Crystal  Space group  Case  Method  Result  observed
K6NaGeVO8  P-1  -  r2SCAN  lattice thermal conductivity along the a axis at 300 K from the Boltzmann transport equation with r2SCAN 0.71 W/m·K; lattice thermal conductivity along the b axis at 300 K (BTE, r2SCAN) 0.78 W/m·K; κph ∥ c (300 K, BTE, r2SCAN) 0.86 W/m·K; phonon mean free path at which the normalized cumulative κL reaches 0.5 (BTE with r2SCAN, T = 300 K) 6.1 nm; mean κ_lat at 300 K with no phonon–isotope scattering (r2SCAN phonon BTE) 0.78 W/m·K; four-phonon scattering fraction for heat-carrying modes at 300 K from the Boltzmann transport equation with r2SCAN 22.0 %  -
mercury aluminum telluride (HgAl2Te4)  #82  -  HSEsol  computed Eg (direct) 1.96 eV; computed E_gap with SO coupling 1.63 eV; density 5.76 g/cm^3; signed distance to the hull of all other phases (positive above) -27 meV/atom  density 5.81 g/cm³ (defect chalcopyrite, structure assignment uncertain)
Pr2Dy2Bi2O8BrCl  #99  -  HSE06  density 7.33 g/cm^3; signed distance to the hull of all other phases (positive above) 45 meV/atom  -
Ge5P12Te5  #6  -  r2SCAN+rVV10  formation energy from the elements 0.0 eV/atom  -
Mg4(NO3)(OH)5F2  #1  -  r2SCAN+rVV10  density 2.08 g/cm^3; signed distance to the hull of all other phases (positive above) 39 meV/atom; cohesive energy 4.39 eV/atom  -
Ni5Cu3Be4ZnAl  #99  -  r2SCAN  density 7.23 g/cm^3; signed distance to the hull of all other phases (positive above) 39 meV/atom; cohesive energy 4.28 eV/atom; DOS at the Fermi level 0.38 per eV per atom  -
SbTe  Fm-3m  -  r2SCAN+rVV10  width of the hyperbolic energy window 0.00 eV; C* value in CIELAB colour space 3; lightness index L* 96; a* (+ red, − green) 1; b* color value (+ yellow, − blue) 2; minimum plasma energy over polarizations 10.42 eV  -
titanium tantalum oxide (TiTaO4)  #65  -  r2SCAN+U  net magnetization 0.0 μB/atom  -
TiGeWO6  #65  -  r2SCANh  computed bandgap 1.0 eV  -
scandium oxide (Sc2O3)  #167  (10-14) slab  r2SCAN  E_surf 1.7 J/m^2  -
Ag2HgSiTe4  #7  -  r2SCAN's bands fitted to HSE06's (with spin-orbit coupling)  HSE06+SOC band gap of the bands used 0.92 eV  -
Cs2TiCl6  Fm-3m  -  r2SCAN+rVV10  computed bandgap 2.5 eV  Cs2TiCl6 (Fm-3m): optical gap 2.54 eV (film, optical absorption onset)
K2PdTeSe  #44  -  vdW-DF3-opt2  density 4.45 g/cm^3; signed distance to the hull of all other phases (positive above) 12 meV/atom  -
palladium copper germanide (PdCuGe)  #189  -  r2SCAN  formation energy from the elements -0.2 eV/atom  -
Ba14CoHf12TaO42  #156  -  HSE06  computed bandgap 4.5 eV  -
barium copper oxide (Ba2Cu3O5)  #65  -  r2SCAN+U  average volume per atom 15 Å³ per atom  -